Computed values

Crystal; Space group; Case; Method; Remark; ω_max(Γ) [1/cm]; observed
W2Mo2S7Se; Pm; -; GFN1-xTB (tight binding); without LO-TO splitting; 428; -
Mn2HgTe3; Imm2; -; PET-OMat-S (machine-learned potential); "not the ground state; without LO-TO splitting"; 180; -
Be5ZnO6; Cm; -; SevenNet-0+D3(BJ) (machine-learned potential); without LO-TO splitting; 938; -
rutile-type silicon(IV) oxide; -; uniaxial strain ε = +2.4% along [110]; r2SCAN; without LO-TO splitting; 937; unstrained SiO2 (rutile (stishovite), P42/mnm): highest zone-centre phonon = 967 cm⁻¹ (Raman scattering)
Hg2PCl; P3m1; -; PBE+D4; without LO-TO splitting; 285; -
Zn3SSe2; I-4m2; -1% uniaxial strain along [001]; PBEsol; without LO-TO splitting; 294; -
CdI2-type MgI2; P-3m1; -; PBE+D3; "doubtful; without LO-TO splitting"; 259; -
NaYBiI; P4/mmm; -; MACE-MPA-0 (machine-learned potential); without LO-TO splitting; 143; -
FePt3Co2; Pmmm; -; MACE-MPA-0 (machine-learned potential); without LO-TO splitting; 210; -
NaTl3; Pm-3m; -; MACE-MPA-0 (machine-learned potential); without LO-TO splitting; 125; -
Zr3GeO8; Cm; -; SevenNet-0 (machine-learned potential); without LO-TO splitting; 770; -
InGa3N4; P-4m2; under biaxial strain of -1.2% in the (001) plane; SevenNet-l3i5 (machine-learned potential); without LO-TO splitting; 653; -